CaSnZr2O6 in P4/mmm, at 4 GPa by PBE => mean atomic volume 14.1 Å^3/atom
Co2Cu2InTl in P-6m2 by PBE => mean atomic volume 15.1 Å^3/atom
InAlSe3 in P6_3/mmc by PBEsol => mean atomic volume 24.1 Å^3/atom
2H-CuAlO2 in P63/mmc by PBEsol => mean atomic volume 9.9 Å^3/atom [experiment: volume = 9.99 Å³/atom (diffraction)]
α-cristobalite SiO2 in P41212 by non-SCC DFTB (tight binding) => mean atomic volume 13.5 Å^3/atom [experiment: volume = 14.35 Å³/atom (diffraction)]
Au2BiScO4 in P-3m1 by r2SCAN => mean atomic volume 16.0 Å^3/atom
Ba4FeNiO8 in Pc, +0.75% biaxial strain in the (001) plane by PBE => mean atomic volume 17.2 Å^3/atom
GeSi2N4 in Cc, -2% biaxial strain in the (001) plane by PBEsol => mean atomic volume 10.0 Å^3/atom
Cs2CdSe2O6 in R-3m by SevenNet-0+D3(BJ) (machine-learned potential) => mean atomic volume 18.9 Å^3/atom [experiment: volume = 18.52 Å³/atom (298 K, diffraction)]
PdAsSe in Immm by PBE+D3(BJ) => mean atomic volume 17.9 Å^3/atom [experiment: PdAsSe (P213): volume = 18.87 Å³/atom (diffraction)]
NiZnSn8 in C222 by PET-OMat-S (machine-learned potential) => mean atomic volume 24.7 Å^3/atom
TiTaRuCo in Pmmm by PBEsol => mean atomic volume 14.2 Å^3/atom
stranskiite (CuZn2As2O8) by PBEsol => mean atomic volume 12.1 Å^3/atom [experiment: volume = 12.04 Å³/atom (diffraction)]
Cu4SiCS6 in C2 by PET-OMat-S+D3(BJ) (machine-learned potential) => mean atomic volume 17.3 Å^3/atom
SrNi2As2 in I4/mmm by PBE => mean atomic volume 18.4 Å^3/atom
cubic ReO3 in Pm-3m, -1% uniaxial strain along [001] by PBEsol => mean atomic volume 13.3 Å^3/atom [experiment: unstrained ReO3 (Pm-3m): volume = 13.02 Å³/atom (diffraction)]
LaNiSnH2 in P6_3/mmc by PBE => mean atomic volume 14.9 Å^3/atom
rock-salt ZrN in Fm-3m by rSCAN => mean atomic volume 12.0 Å^3/atom [experiment: volume = 11.99 Å³/atom (diffraction)]
TaWMo2Si8 in Pmmm, -0.75% biaxial strain in the (100) plane by PBEsol => mean atomic volume 13.5 Å^3/atom
PtAu in R-3m by MACE-MPA-0 (machine-learned potential) => mean atomic volume 16.7 Å^3/atom
VNbSe4 in P2_1/c by r2SCAN => mean atomic volume 21.3 Å^3/atom
PbSe in P6_3/mmc by r2SCAN => mean atomic volume 35.8 Å^3/atom [experiment: PbSe (Fm-3m): volume = 28.45 Å³/atom (120 K, diffraction)]
Na2CO3 in C2/m by PET-OMAD-S (machine-learned potential) => mean atomic volume 11.5 Å^3/atom [experiment: volume = 11.56 Å³/atom (295 K, diffraction)]
AlTaC2 in P6_3mc by LDA => mean atomic volume 12.6 Å^3/atom